Computed values

| Formula | Space group | Functional | Remark | V/N [Å^3/atom] | measured |
|---|---|---|---|---|---|
| orthorhombic Pb4Pt | Ccce | EAM (force field) | doubtful: it relaxed to a cell whose proportions differ from the given one's by over 8% | 29.2 | Pb4Pt (P4/nbm): volume = 26.55 Å³/atom (diffraction) |
| tetragonal ordered InAs0.5P0.5 | P-4m2 | PET-MAD-S 1.6 (machine-learned potential) | - | 27.0 | - |
| rhombohedral KSbO3 (potassium metaantimonate) | R-3 | DFT-PBEsol | - | 15.4 | volume = 15.11 Å³/atom (diffraction) |
| orthorhombic Pd3Ti2 | Cmcm | MACE-MPA-0 (machine-learned potential) | - | 15.9 | volume = 15.33 Å³/atom (diffraction) |
| rhombohedral Bi2PbTe4 | R3m | rev-vdW-DF2 | - | 34.9 | - |
| trigonal In3P2As | P3m1 | PET-OMAD-S (machine-learned potential) | - | 26.3 | - |
| cubic ordered BaZr0.75Ti0.25O3 | Im-3m | r2SCAN+D3(BJ)-ATM | - | 14.2 | - |
| tetragonal ordered Zr0.5Ti0.5O2 | I41/a | PET-MAD-S 1.6 (machine-learned potential) | - | 10.7 | - |
| hexagonal Ti6BGaSi | P-6 | DFT-PBE | - | 15.1 | - |
| monoclinic ordered Sc0.5In0.25Al0.25N | C2/m | PET-OMat-S (machine-learned potential) | - | 11.1 | - |
| CdI2-type tin diselenide | - | PBE+D3(BJ) | - | 25.5 | volume = 25.64 Å³/atom (diffraction) |
| SnGe7SSe5Te2 | Pm | rev-vdW-DF2 | - | 24.8 | - |
| triclinic ordered Sn1.5SiGe0.5C2 | P1 | DFT-PBE | - | 15.6 | - |
| cubic PdSe2 (palladium diselenide) | Pa-3 | DFT-r2SCAN | - | 20.2 | PdSe2 (Pbca): volume = 21.20 Å³/atom (diffraction) |
| rhombohedral MgSiP2 (magnesium silicon phosphide) | R-3m | PET-OMat-S (machine-learned potential) | - | 16.7 | MgSiP2 (I-42d): volume = 20.65 Å³/atom (diffraction) |
| 2H-molybdenum ditelluride | - | r2SCAN+rVV10 | - | 25.8 | volume = 24.96 Å³/atom (diffraction) |